DFT results

crystal, symmetry, case, experiment, functional, remark, result
ordered Hf0.5Ti0.5As0.5P0.5, "P-6m2, #187", "point defect Sc_Hf, on 1 of 8 sublattice sites", -, DFT (r2SCAN), -, substitution energy -0.46 eV
Bi2YbO4I, "P4/mmm, #123", -, volume 17.92 Å³/atom (diffraction), DFT (r2SCAN), -, volume 18.5 Å³/atom
beta-KSiH3, Pnma, "Ga substituting for Si, 1 in 8", -, MS0, doubtful: it includes the strain energy of another functional's geometry, substitution energy 0.88 eV
chalcopyrite magnesium germanium phosphide, -, "point defect Au_Ge, on 1 of 8 sublattice sites", -, DFT (LDA), doubtful: it includes the strain energy of another functional's geometry, substitution energy 2.18 eV
Y2SSe2, "Immm, #71", "(010) surface, 11.2 Å thin film", -, hybrid DFT (HSE06), -, calculated smallest direct gap 2.261 eV
MoLu2O6, "I-42m, #121", "(101) surface, 15.4 Å thin film", -, DFT (r2SCAN), -, calculated smallest direct gap 3.381 eV
TiSiO4, I41md, -, -, DFT (r2SCAN), -, volume 9.1 Å³/atom
Mn2MoB4, "Immm, #71", "(100) surface, 4.5 Å thin film", -, DFT-PBEsol, -, surface energy 3.51 J/m2
Mn2ZrWO8, Cmmm, "(100) surface, 9.7 Å film", -, r2SCAN+rVV10, not the ground state, calculated band gap 0.00 eV
Hf2N2Se, "P6_3/mmc, #194", "(11-20) surface, 5.4 Å thin film", -, hybrid DFT (HSE06), -, calculated band gap 2.07 eV
ordered Cd0.75Hg0.25Te, "P-4m2, #115", "point defect Se_Te (next to 2 Cd and 2 Hg), x_Se = 25%", -, DFT (r2SCAN), -, lattice constant a 4.583 Å; lattice constant c 12.85 Å; mean distance from the doped site to its 4 nearest neighbours 2.709 Å; change in volume per atom -4.529 %
BaCo2F6, P-31m, "(11-20) surface, 8.0 Å film", -, DFT (r2SCAN), -, largest spin moment on one atom 2.687 μB